crystal  space group  system  theory  remark  result  measured
HZO (HfZrO4)  I41/a, tetragonal  Zr_Hf^× defect, 24-site supercell  HSE06@PBE  -  calculated maximum gap around the Fermi energy 6.249 eV; calculated E_LUMO − E_HOMO 6.249 eV  -
Bi3Te2Se  P3m1, trigonal  S_Se defect (3-fold site), 12.5% S substitution  HSE  -  calculated maximum gap around the Fermi energy 0.454 eV; calculated E_LUMO − E_HOMO 0.454 eV  -
Hf2SSe3  P3m1, trigonal  I_S defect, 1 in every 4 substituted  rSCAN  -  calculated maximum gap around the Fermi energy 0.394 eV; calculated E_LUMO − E_HOMO 0.000 eV  undoped Hf2SSe3 (alloy, P-3m1): band gap 1.35 eV (300 K, optical absorption edge)
zinc-blende CdTe  F-43m  -  GGA-PBEsol  -  calculated maximum gap around the Fermi energy 0.647 eV; calculated E_LUMO − E_HOMO 0.647 eV  band gap 1.44 eV (298 K)
Hf3SnO8  P-43m, cubic  O_i^× defect, 24-site supercell  HSE06@PBE  -  calculated maximum gap around the Fermi energy 4.783 eV; calculated E_LUMO − E_HOMO 4.783 eV  -
Pb3CdSSe3  R3m, rhombohedral  Pb_S^× defect, 32-site supercell  HSE03  -  calculated maximum gap around the Fermi energy 0.485 eV; calculated E_LUMO − E_HOMO 0.028 eV  -
HfSnSSe3  P3m1  neutral Se vacancy (site 3 of 3), 24-atom cell  r2SCAN+D3(BJ)  doubtful: the moment doesn't fit the electron count, so bands are partly filled on this k-mesh  calculated maximum gap around the Fermi energy 0.491 eV; calculated E_LUMO − E_HOMO 0.000 eV  -
AlB5N6  Cm, monoclinic  O_i^× defect, 36-site supercell  GFN1-xTB (tight binding)  -  calculated maximum gap around the Fermi energy 1.624 eV; calculated E_LUMO − E_HOMO 1.624 eV  -
ScInN2  P3m1, trigonal  +3.6% biaxial strain in the (0001) plane  r²SCAN  -  calculated maximum gap around the Fermi energy 1.228 eV; calculated E_LUMO − E_HOMO 1.228 eV  -
chalcopyrite magnesium silicon arsenide  -  Mg_Si^× defect, 32-site supercell  SCAN  -  calculated maximum gap around the Fermi energy 1.381 eV; calculated E_LUMO − E_HOMO 0.000 eV  undoped MgSiAs2 (I-42d): band gap 1.83 eV
Ta3NbN4O4  Cm, monoclinic  Mo_Ta defect (site 1 of 3), 1 in every 12 substituted  GGA-PBEsol  -  calculated maximum gap around the Fermi energy 1.443 eV; calculated E_LUMO − E_HOMO 0.139 eV  -
Al8P4Sb3As  R3m, rhombohedral  Al_P^× defect (site 2 of 2), 32-site supercell  HSE  -  calculated maximum gap around the Fermi energy 0.718 eV; calculated E_LUMO − E_HOMO 0.000 eV; maximum spin magnetic moment on a single atom 0.000 μ_B  -
Mg2Zn4S3Te3  P3m1, trigonal  S_Te^× defect (site 2 of 3), 36-site supercell  mBJ  -  calculated maximum gap around the Fermi energy 2.017 eV; calculated E_LUMO − E_HOMO 2.017 eV  -
HfTiZr2Si4O16  C2, monoclinic  -  PBE0  -  calculated maximum gap around the Fermi energy 4.765 eV; calculated E_LUMO − E_HOMO 4.765 eV  -
MoSTe  -  neutral Te vacancy in a sheet, under +1% of biaxial strain in its plane, 36-atom cell  HSE  -  calculated maximum gap around the Fermi energy 1.076 eV; calculated E_LUMO − E_HOMO 1.076 eV  -
BiSb3Se2Te4  Cm  -  PBEsol0  -  calculated maximum gap around the Fermi energy 0.865 eV; calculated E_LUMO − E_HOMO 0.865 eV  -
Zn4S3O  P-43m  neutral O vacancy, 32-atom cell  GGA-PBE  -  calculated maximum gap around the Fermi energy 1.884 eV; calculated E_LUMO − E_HOMO 1.884 eV  -
GeSiO4  Cmmm, orthorhombic  -  GGA-PBE  -  calculated maximum gap around the Fermi energy 3.103 eV; calculated E_LUMO − E_HOMO 3.103 eV  -
YScAlN3  P3m1  O substituting for N (next to 3 Sc and 3 Y), 1 in 12  mBJ  -  calculated maximum gap around the Fermi energy 1.314 eV; calculated E_LUMO − E_HOMO 0.000 eV  -
Cd2SeTe  Cm, monoclinic  Sb_Se defect (site 3 of 3), 16.7% Sb substitution  GGA-PBE  -  calculated maximum gap around the Fermi energy 0.263 eV; calculated E_LUMO − E_HOMO 0.000 eV  -
WSSe  P-3m1, trigonal  Br_Se defect, 1 in every 8 substituted  r2SCAN+D3(BJ)  -  calculated maximum gap around the Fermi energy 0.451 eV; calculated E_LUMO − E_HOMO 0.000 eV  WSSe (P3m1): optical gap 1.9 eV (film, 1 layer, 0 K, photoluminescence)
WMoS2Se2  P3m1  neutral Se vacancy (next to 3 W), 24-atom cell  HSE06@PBE  -  calculated maximum gap around the Fermi energy 0.939 eV; calculated E_LUMO − E_HOMO 0.939 eV  WMoS2Se2 (alloy, P63/mmc): optical gap 1.74 eV (nanostructure, UV-Vis absorbance)
anatase-type zirconium dioxide  -  -  HSE06@PBE  -  calculated maximum gap around the Fermi energy 5.845 eV; calculated E_LUMO − E_HOMO 5.845 eV  ZrO2 (phase not stated): band gap 5.8 eV
As2Sb2SeTe5  Cm, monoclinic  -  rSCAN  -  calculated maximum gap around the Fermi energy 0.497 eV; calculated E_LUMO − E_HOMO 0.497 eV  -